[r2SCAN meta-GGA] Ti4TaCu3 (space group P4/mmm): formation enthalpy = -0.02 eV atom⁻¹
[MS0] 15R-zinc(II) sulfide, -3% [1-100] uniaxial strain: theoretical E_g (direct) = 2.726 eV; vs measured: unstrained ZnS (zinc blende, F-43m): band gap 3.7 eV
[DFT (PBEsol)] Ca2N2F (space group C2/c): cell volume per atom = 14.5 Å³/atom
[rVV10] W2Mo2Se7S (space group Cm): cell volume per atom = 21.0 Å³/atom
[PET-OMAD-S (machine-learned potential)] Al3RhIrMo3 (space group P3m1): formation enthalpy = -0.31 eV atom⁻¹
[SevenNet-0 (machine-learned potential)] CoYSi (space group P4/nmm): cell volume per atom = 17.8 Å³/atom
[GW (G₀W₀@r2SCAN)] SnSrP2O8 (space group C2/m): theoretical E_g (direct) = 7.085 eV
[DFT-LDA] fluorite-type iron disilicide, ε_biax = +1% in the (111) plane: mean density of states in a window of roughly ±0.2 eV centred on E_F = 0.836 states/eV per atom, mean carrier speed at the Fermi energy = 4.155 10⁵ m/s, strain energy per atom = 1.721 meV atom⁻¹, mean biaxial stress (tension positive) = 2.207 GPa
[GW (G₀W₀@r2SCAN)] calcium titanium trioxide (space group Imma): theoretical E_g (direct) = 3.960 eV; vs measured: CaTiO3 (orthorhombic perovskite, Pnma): smallest direct gap 3.5 eV (Gamma-Gamma, approximate)
[r2SCAN meta-GGA] Hf2Sc2O7 (space group Fd-3m): formation enthalpy = -3.60 eV atom⁻¹
[r2SCAN meta-GGA] PbSnSSe (space group P2/m), -0.8% biaxial strain in the (010) plane (remark: without LO-TO splitting): highest optical phonon frequency at Γ = 205 1/cm
[HSE06+D3(BJ)] Nb3TaSe8 (space group R3m): theoretical bandgap energy = 0.00 eV
[DFT-LDA] In2CuSnAu2 (space group C2): mean density of states in a window of roughly ±0.2 eV centred on E_F = 0.360 states/eV per atom
[PBEsol+DMFT] Co2FeSb (space group I4/mmm), ε_biax = -1.5% in the (001) plane: theoretical bandgap energy = 0.00 eV
[r2SCAN meta-GGA] MgYAuGa (space group F-43m), +2% uniaxial strain along [110], other dimensions held (remark: without LO-TO splitting): highest optical phonon frequency at Γ = 211 1/cm
[PET-MAD-S 1.6 (machine-learned potential)] AgBaF6 (space group R-3m): elastic constant C11 = 82.34 GPa, elastic constant C12 = 43.31 GPa, elastic constant C13 = 31.07 GPa, elastic constant C33 = 124.8 GPa, elastic constant C44 = 5.52 GPa
[DD-r2SCANH+SOC] SnAlTe3 (space group P-31m): theoretical E_g (direct) = 1.227 eV
[r2SCAN meta-GGA] RhLiF6 (space group R-3) (remark: doubtful: two programs disagree under PBEsol): cell volume per atom = 11.9 Å³/atom; vs measured: volume 12.33 Å³/atom (diffraction)
[r2SCAN meta-GGA] Cr2MoIr6Zn3 (space group Cmmm): cell volume per atom = 13.6 Å³/atom
[HISS] germanium disulphide (space group I-42d), ε_biax = +3% in the (001) plane: cell volume per atom = 24.7 Å³/atom; vs measured: unstrained GeS2 (I-42d): volume 22.88 Å³/atom (diffraction)
[DFT (PBEsol)] ZrHf2N2 (space group R-3m): lowest optical phonon frequency at Γ (imaginary shown as negative) = 89.33 1/cm, phonon resistivity ρ_ph perpendicular to c at T = 300 K = 53.56 μΩ-cm, phonon-induced electrical resistivity in the c direction at 300 K = 28.64 μΩ-cm, dimensionless electron–phonon coupling λ_el-ph = 0.351, electron MFP at 300 K = 5.646 nm
[AM05] Ga2AlIn3Sb6 (space group P31m): ΔE_mix vs. P3m1 InGaSb2 and P3m1 InAlSb2 = 1.237 meV atom⁻¹
[rev-vdW-DF2] BiZnCsF6 (space group P312), -1.5% biaxial strain in (10-10), no Poisson relaxation: theoretical bandgap energy = 4.44 eV
[HSE06+D3] SiAsS (space group P-1): theoretical bandgap energy = 2.01 eV
[r2SCAN meta-GGA] TaCu3S3Te (space group R3m), strained +1.12% in shear between [0001] and [1-100] (remark: without LO-TO splitting): highest optical phonon frequency at Γ = 417 1/cm
[MS1] NH4At (space group P-43m): theoretical bandgap energy = 2.89 eV
[mBEEF] PtW2Ti (space group Ama2): cell volume per atom = 15.2 Å³/atom
[r2SCAN meta-GGA] GeSi3 (space group Pmmn): cell volume per atom = 20.7 Å³/atom
[PBEsol+DMFT] SnRh2Cr (space group I4/mmm), -2% [110] uniaxial strain: largest screened d-shell local moment in the paramagnetic phase = 3.398 Bohr magnetons, max. instantaneous d moment = 3.658 Bohr magnetons
[PET-MAD-S 1.6 (machine-learned potential)] AgCu5 (space group P4/mmm), at 20 GPa (remark: without LO-TO splitting): highest optical phonon frequency at Γ = 305 1/cm
[DFT (PBEsol)] SnSi3C2Ge2 (space group Pmm2): lattice constant a = 3.132 angstrom, b-axis length = 3.798 angstrom, lattice parameter c = 10.98 angstrom, crystallographic density D_x = 4.731 g/cc, mean nearest-neighbor separation = 2.063 angstrom
[PET-OMat-S (machine-learned potential)] LiCa2AgBr6 (space group R3), +4.5% uniaxial strain along [1-100]: strain energy per atom = 3.492 meV atom⁻¹, applied uniaxial stress (σ > 0 for tension) = 0.821 GPa